Simulation summary

compound & space group & system & theory & remark & result & experiment \\
\hline
A15 Zr₃Sn & - & - & WC & - & mean density of states in a window of roughly ±0.2 eV centred on EF 1.383 states/eV per atom & - \\
rhombohedral cadmium copper sulfide (CdCuS₂) & R3m, #160 & - & DFT (PBE) & - & mean density of states in a window of roughly ±0.2 eV centred on EF 0.527 states/eV per atom & - \\
orthorhombic zinc indium aluminum oxide (ZnInAlO₄) & Imma, #74 & under uniaxial strain of -4.5% in the [010] direction & DFT (PBEsol) & - & strain energy per atom 14.73 meV atom⁻¹; applied uniaxial stress (σ > 0 for tension) -9.497 GPa & - \\
ScIn3O6 & Cm & - & PW91 & - & electron band mass 0.23 m_0 & - \\
trigonal copper gallium sulfide (CuGaS₂) & P3m1, #156 & - & DFT-LDA & doubtful: it includes the strain energy of another functional's geometry & ΔE relative to I-42d 103.1 meV atom⁻¹ & - \\
rhombohedral hafnium aluminum carbide (Hf₅Al₂C₃) & R-3m, #166 & - & SevenNet-l3i5 (machine-learned potential) & - & mean atomic volume 16.0 Å³ per atom & - \\
tetragonal Rh-Pt-Pb compound RhPtPb₄ & I422, #97 & - & DFT (PBE) & - & mean density of states in a window of roughly ±0.2 eV centred on EF 0.569 states/eV per atom; G_VRH 23.77 GPa; E_Hill 64.62 GPa; C11 117.0 GPa; C12 54.19 GPa; C13 56.70 GPa & - \\
rhombohedral KBe₂BO₃F₂ & R32, #155 & - & DFT (PBEsol) & - & mean atomic volume 11.8 Å³ per atom & volume 11.78 Å³/atom (diffraction) \\
Fe2NiB & I-4 & +1.5% biaxial strain in the (001) plane, other dimensions held & DFT (PBEsol) & doubtful & strain energy per atom 6.907 meV atom⁻¹ & - \\
tetragonal LaSi₂NbO₈ & I-4m2, #119 & under biaxial strain of +1.6% in the (100) plane & DFT (PBEsol) & doubtful: the k-points may have missed a band edge, or a crossing of bands & electron band mass 2.54 m_0 & - \\
tetragonal tantalum niobium carbide (TaNbC₂) & P4/mmm, #123 & - & DFT-LDA & - & average band velocity magnitude at EF 8.702 10⁵ m/s & - \\
rhombohedral magnesium zinc oxide (Mg₃ZnO₄) & R-3m, #166 & - & DFT (PBE) & - & a 3.024 Å; cell length c 29.56 Å; crystallographic density Dx 4.304 g cm⁻³; average nearest-neighbor distance 2.129 Å; smallest first-neighbour distance of zinc 2.163 Å; longest Zn bond length in the first coordination shell 2.163 Å & - \\